crystal & symmetry & experiment & method & V/N [Å³ per atom] \\
\hline
YInGa2Al2N6 & C2 & - & DFT-LDA & 12.4 \\
InHfZr4N4 & Cm & - & PET-MAD-S 1.6 (machine-learned potential) & 14.9 \\
CoHf$_3$ & Cmcm, No. 63 & - & HSE06 hybrid DFT & 19.4 \\
Au5Sn & R32 & volume = 17.88 Å³/atom (diffraction) & r2SCAN meta-GGA & 18.4 \\
SrCa3Ge2 & Pmc21 & - & N12 & 28.3 \\
AlCrTiC & P-6m2, No. 187 & - & MACE-MPA-0 (machine-learned potential) & 12.4 \\
Rh$_5$CoMo$_2$ & Amm2, No. 38 & - & DFT (PBEsol) & 13.4 \\
Cd$_2$AgCu$_3$I$_8$ & C2, No. 5 & - & PET-OMat-S (machine-learned potential) & 35.6 \\
LiNbO3-type zinc metagermanate & - & - & rigid-ion Morse (force field) & 9.4 \\
AlInAu$_3$ & P2$_1$/m, No. 11 & - & PET-MAD-S 1.6 (machine-learned potential) & 19.2 \\
PdIrHfSc & F-43m, No. 216 & - & PET-OMat-S (machine-learned potential) & 17.7 \\
Fe$_4$Mn & Fmmm, No. 69 & - & SevenNet-0 (machine-learned potential) & 11.3 \\
Ni$_2$PtCo$_2$ & C2/m, No. 12 & - & EAM (force field) & 11.5 \\
ordered SrTe$_{0.2}$Se$_{0.8}$ & I4/mmm, No. 139 & - & r2SCAN meta-GGA & 32.4 \\
Y$_2$CBr$_2$ & C2/m, No. 12 & - & PET-MAD-S 1.6+D3(BJ) (machine-learned potential) & 23.6 \\
InSeS & Cm & - & MACE-MPA-0+D3(BJ) (machine-learned potential) & 24.2 \\